DFT results

- ScNi2Ge3 [Fmmm]: PBEsol (remark: doubtful: it relaxed to a cell whose proportions differ from the given one's by over 8%) density of states within about 0.4 eV of the Fermi energy 0.507 states/eV per atom
- Rb2Ag2HfTe4 [C222]: PBEsol electron effective mass 0.49 mₑ
- Ni2HfGe2 [P4/nmm], neutral nickel monovacancy (VNi) (5-fold site), 40-site supercell, all Δμ = 0 relative to the elemental phases: rev-vdW-DF2 (remark: doubtful: it includes the strain energy of another functional's geometry) formation enthalpy 0.93 eV
- TiTa3Co7Cu [P3m1]: r2SCAN (remark: doubtful) density of states within about 0.4 eV of the Fermi energy 1.046 states/eV per atom, spin polarization ratio near the Fermi energy -8.12 %, maximum spin magnetic moment on a single atom 1.608 μB
- AgVF6 [C2/m], (100) face, 7.8 Å thick: HSE06 (remark: doubtful: it includes the strain energy of another functional's geometry) surface energy per unit area 0.03 J/m2
- L12 ScRh3, (311) face, 5.8 Å thick: HISS calculated Eg 0.00 eV
- Rb2Na3Br5 [C2/m]: PET-OMat-S (machine-learned potential) (remark: without LO-TO splitting) maximum zone-center phonon frequency (no LO-TO splitting) 176 cm⁻¹
- Mn5Si3 [P63/mcm], Ga substituting for Si, 1 in 12: PBEsol (remark: doubtful) density of states within about 0.4 eV of the Fermi energy 1.056 states/eV per atom, spin polarization ratio near the Fermi energy 1.68 %, net spin magnetization integrated over the cell 6.155 μB, maximum spin magnetic moment on a single atom 2.597 μB
- SrRuGe3 [P63/mmc], (11-20) surface, 12.3 Å film: r2SCAN+SOC (remark: doubtful: it includes the strain energy of another functional's geometry) surface energy per unit area 1.05 J/m2
- PdPtGe [I-4m2]: BLYP density of states within about 0.4 eV of the Fermi energy 0.319 states/eV per atom
- ScRhNiZn [F-43m], iron substitutional on nickel (FeNi), site fraction 1/8: r2SCAN density of states within about 0.4 eV of the Fermi energy 0.386 states/eV per atom
- Nb9SeS8 [R3m], well-separated dopants: SCAN+rVV10 density of states within about 0.4 eV of the Fermi energy 0.592 states/eV per atom
- RhO2 [Pa-3]: PBEsol heat of formation -0.84 eV atom⁻¹ [experiment: RhO2 (P42/mnm): formation enthalpy = -244.9 kJ/mol (powder, 298.15 K, solid-state EMF cell)]
- SiO2 [C2], antimony substitutional on silicon (SbSi) (site 4 of 4), x_Sb = 5%: PBEsol calculated widest DOS gap near the Fermi level EF 3.380 eV, calculated occupied-unoccupied gap 0.761 eV [experiment: undoped SiO2 (phase not stated): band gap = 9.0 eV (300 K)]
- WMo11 [Immm], neutral molybdenum monovacancy (VMo) (site 5 of 5), 24-site supercell, μ_W at the W-rich limit: PET-OMat-S (machine-learned potential) formation enthalpy 3.04 eV
- CdHg2Zn5S8 [P3m1], Cl substituting for S (site 5 of 8), 1 in 24: PBEsol ΔE_sub 0.87 eV